DFT results

Within PET-MAD-S 1.6 (machine-learned potential), monoclinic ordered Ge0.25Si0.75O2 (space group C2/m) (under an applied pressure of 6 GPa) is found to have a volume of 8.0 Å³ per atom. An atomically thin sheet of MoSeTe (under an in-plane biaxial strain of +1.2%) was studied in LDA (remark: doubtful), where its ionization energy equals 5.81 eV. Within PET-OMat-S (machine-learned potential), Sr2Ga3Al5 (space group P2) is found to have a shear modulus (Hill average) of 23.32 GPa and a Young's modulus (Hill average) of 60.93 GPa. B2 PdCu (space group Pm-3m) was studied in r2SCAN+rVV10, where its volume equals 13.1 Å³ per atom. When it is measured, the volume is 13.34 Å³/atom (diffraction).